{"formula": "trigonal WHfSTe3", "sg": "P3m1, no. 156", "xc": "rVV10", "mean atomic volume [Å^3/atom]": 26.2}
{"formula": "rhombohedral GaAsP2Te6", "sg": "R3, no. 146", "xc": "vdW-DF-cx", "mean atomic volume [Å^3/atom]": 29.1}
{"formula": "O3-NaScO2", "sg": "R-3m, no. 166", "case": "ε_biax = +3% in the (0001) plane", "xc": "DFT (PBE)", "mean atomic volume [Å^3/atom]": 12.6, "experiment": "unstrained NaScO2 (R-3m): volume = 11.77 Å³/atom (diffraction)"}
{"formula": "C", "sg": "Fd-3m", "case": "-1.5% biaxial strain in the (111) plane", "xc": "AIREBO (force field)", "mean atomic volume [Å^3/atom]": 5.5, "experiment": "unstrained C (Fd-3m): volume = 5.67 Å³/atom (313 K, diffraction)"}
{"formula": "MgPtAgGa", "sg": "F-43m", "xc": "DFT (PBE)", "mean atomic volume [Å^3/atom]": 16.6}
{"formula": "tetragonal CdHgO2", "sg": "P4/mmm, no. 123", "xc": "DFT (PBE)", "mean atomic volume [Å^3/atom]": 14.3, "experiment": "CdHgO2 (C2/m): volume = 15.04 Å³/atom (diffraction)"}
{"formula": "monoclinic CdZn2O3", "sg": "Cm, no. 8", "case": "+3% axial strain in the [100] direction", "xc": "CHGNet 0.3.0 (machine-learned potential)", "mean atomic volume [Å^3/atom]": 13.9}
{"formula": "trigonal magnesium silicon arsenide", "sg": "P3m1, no. 156", "xc": "DFT (PBEsol)", "mean atomic volume [Å^3/atom]": 23.9}